| formula | symmetry | case | measured | method | remark | result |
|---|---|---|---|---|---|---|
| TaWS4 | Cm | - | - | rVV10 | - | N(E) within ~0.2 eV of EF 0.410 states/eV per atom |
| B19 WIr(001) | - | 4.9 Å slab | - | optB86b-vdW | - | N(E) within ~0.2 eV of EF 0.964 states/eV per atom |
| Ta3Mn3Sb2 | Pmm2 | - | - | SevenNet-l3i5 (machine-learned potential) | - | enthalpy of formation 0.0 eV per atom |
| kyanite (Al2SiO5) | - | neutral Si monovacancy (site 1 of 2), 32 atoms/cell | - | PBE+D3 | - | total magnetization of the cell 4 μB; maximum atom-resolved spin moment 0.716 μB |
| α-Sr3P2O8 | - | neutral P monovacancy, 52-atom cell, μi = μi(pure element) | - | r2SCAN meta-GGA | - | E_form 14.1 eV |
| trisilicon tetranitride | - | (0001) surface slab, thickness ≈ 7 Å, Sb substituted for the outermost N | - | r2SCAN meta-GGA | - | ionization energy 5.4 eV |
| CeAuSb2 | P4/nmm | (100) surface, 8.8 Å film | - | GGA-PBEsol | - | maximum atom-resolved spin moment 0.735 μB |
| NbW2MoSe8 | P3m1 | In substituting for W (site 2 of 2), 1 out of 8 | - | r2SCAN meta-GGA | - | N(E) within ~0.4 eV of EF 0.343 states/eV per atom |
| AuTl2(101) | I4/mcm | 4.5 Å slab | - | optB88-vdW | - | electron work function 3.6 eV |
| WC-type molybdenum monophosphide | - | - | - | DFT-LDA | - | N(E) within ~0.2 eV of EF 0.416 states/eV per atom; mean carrier speed at the Fermi energy 5.920 10⁵ m/s |
| dinickel silicide | Pnma | - | - | r2SCAN meta-GGA | - | N(E) within ~0.4 eV of EF 0.405 states/eV per atom |
| cubic cadmium(II) selenide(110) | F-43m | 8.8 Å slab | CdSe (hexagonal, P63mc): electron affinity 4.95 eV | HSEsol | - | electron affinity χ 4.2 eV |
| Si2CSn | Cm | - | - | LAK | doubtful: it includes the strain energy of another functional's geometry | enthalpy of formation 0.4 eV per atom |
| As2Sb2SeTe5 | Cm | neutral Te monovacancy (site 3 of 5), 30 atoms/cell | - | PBE+D3 | - | calculated widest band gap in the vicinity of the Fermi level 0.225 eV; calculated energy gap between occupied and unoccupied states 0.225 eV |
| Zn3CdS4 | P-43m | - | Cd0.25Zn0.75S (alloy, P63mc): band gap 3.2 eV (film, optical absorption) | HSE06@PBE | - | calculated VBM–CBM gap 3.1 eV |
| alpha-AuTi3(111) | - | 13.9 Å slab | - | GGA-PBE | - | N(E) within ~0.2 eV of EF 1.684 states/eV per atom |